{"formula": "Al2 La1 O6 Y1", "sg": "P4/mmm, #123", "case": "(1+1) SL", "xc": "r2SCAN", "E_form [eV atom⁻¹]": -3.63}
{"formula": "Al4 La1 Sc1", "sg": "F-43m, #216", "case": "(1+1) SL", "xc": "r2SCAN", "E_form [eV atom⁻¹]": -0.48}
{"formula": "Au1 In1 Pt2", "sg": "I4/mmm, #139", "xc": "TM", "remark": "doubtful: it includes the strain energy of another functional's geometry", "E_form [eV atom⁻¹]": -0.33}
{"formula": "A15 V3Sn", "xc": "r²SCAN+rVV10", "mean atomic volume [A^3/atom]": 14.9, "measured": "volume 15.35 Å³/atom (diffraction)"}
{"formula": "In2 S1 Se1", "sg": "P2/m, #10", "case": "(1+1) SL", "xc": "r²SCAN+D4", "direction-averaged hole mass mh (harmonic mean) [m_0]": 0.436, "median photon energy of the optical transitions [eV]": 4.105}
{"formula": "Cd1 Mg1 O2 Sc4", "sg": "R-3m, #166", "case": "(1+1) SL", "xc": "HISS", "mean atomic volume [A^3/atom]": 16.8}
{"formula": "C3 Nb2 Ta2", "sg": "R3m, #160", "case": "(4+4) SL", "xc": "PET-OMat-S (machine-learned potential)", "E_form [eV atom⁻¹]": -0.61}
{"formula": "Au1 Ba4 Pt2 Zn1", "sg": "P-6m2, #187", "xc": "BLYP", "DOS near EF (about ±0.4 eV) [states/eV per atom]": 0.632}
{"formula": "Y3HfO", "sg": "Pm-3m", "xc": "PBEsol", "E_form [eV atom⁻¹]": -1.12}
{"formula": "As1 Li1 S1 Se1", "sg": "Pm, #6", "xc": "LDA", "computed band-gap energy [eV]": 0.25}
{"formula": "In3GaTe2S2", "sg": "Pm", "xc": "PBEsol", "computed band-gap energy [eV]": 0.76}
{"formula": "Al1 Hf1 Ti6", "sg": "P-6m2, #187", "case": "(1+1) SL", "xc": "LDA", "computed band-gap energy [eV]": 0.00}
{"formula": "Al2 Be8 Co1 Ir1", "sg": "P-4m2, #115", "case": "(2+2) SL", "xc": "HSE06", "E_form [eV atom⁻¹]": -0.47}
{"formula": "Au1 La1 O2", "sg": "P2/c, #13", "xc": "HSE06", "computed band-gap energy [eV]": 2.11}
{"formula": "S2 Se2 Sr1 Y2", "sg": "P2/m, #10", "case": "(1+1) SL", "xc": "PBEsol", "remark": "doubtful", "direction-averaged hole mass mh (harmonic mean) [m_0]": 0.504}
{"formula": "H1 Ho1 O1", "sg": "F-43m, #216", "xc": "SOGGA11", "remark": "doubtful: the cell isn't fully relaxed", "E_form [eV atom⁻¹]": -1.61}